DFT (PBE) gives inverse Heusler Ti2CoSi a lowest Γ-point phonon frequency excluding acoustic modes (imaginary reported as negative) of 200.6 cm⁻¹.

DFT (PBEsol) gives monoclinic In3Hg5O4 (Cm) a ⟨d⟩ from the Hg site to its 2 NNs of 2.260 Å.

PET-OMAD-S (machine-learned potential) predicts that monoclinic ordered Ta0.5Nb0.5W (C2/c) has a formation energy per atom of -0.03 eV per atom.

vdW-DF predicts that tetragonal Hf2ZrSi2N5 (I4/mmm) (remark: doubtful: it includes the strain energy of another functional's geometry) has a formation energy per atom of -0.93 eV per atom.

DFT (PBEsol) predicts that a nanosheet of HfS2 (hafnium disulfide) has a lattice parameter a of 3.600 Å, an average nearest-neighbor distance of 2.534 Å and a vertical distance between the top and bottom atoms of 2.898 Å.

DFT (PBE) predicts that trigonal ordered Sc0.5Ga0.5N (P3m1) (in the unit cell of ScInN2) has a compression modulus of 74 GPa.

DFT (LDA) gives orthorhombic MnFePtNi (Pmmm) a DOS near E_F (about ±0.2 eV) of 1.283 states/eV per atom, a spin polarization P close to the Fermi level of -15.10 % and a highest spin magnetic moment among all atomic sites of 2.999 μ_B.

PET-OMat-S (machine-learned potential) predicts that monoclinic Li4ScNbN4 (P2/m) (remark: without LO-TO splitting) has a highest optical phonon frequency at Γ of 656 cm⁻¹.

DFT (r2SCAN) predicts that rhombohedral ordered In0.5Al1.5O3 (R3) has a calculated direct band gap of 4.517 eV.

optB88-vdW gives trigonal SrCd2As2 (P-3m1) an average volume per atom of 26.3 Å^3/atom.

DFT (r2SCAN) predicts that 2H-tungsten diselenide (+0.8% (0001) biaxial strain) has a calculated direct band gap of 1.585 eV. In the lab, unstrained WSe2 (P63/mmc) shows a smallest direct gap of 1.62 eV (spectroscopic ellipsometry).

DFT (r2SCAN) gives orthorhombic HfO2 (hafnium oxide) (Pca2_1) a calculated direct band gap of 4.809 eV. When HfO2 (phase not stated) is measured, the smallest direct gap is 5.9 eV.

revPBE gives tetragonal ScGaAlN3 (I4mm) a calculated E_gap of 0.92 eV.

DFT (PBEsol) predicts that rhombohedral ScFeO3 (R3m) has a formation energy per atom of -2.10 eV per atom.

DFT (PBEsol) predicts that lithium niobite (LiNbO2) (+1% (11-20) biaxial strain) has an average volume per atom of 9.6 Å^3/atom. Experiment gives unstrained LiNbO2 (P63/mmc) a volume of 9.66 Å³/atom (diffraction).

DFT (PBE) predicts that cubic Pb2SnTiO6 (Fm-3m) has a formation energy per atom of -1.80 eV per atom.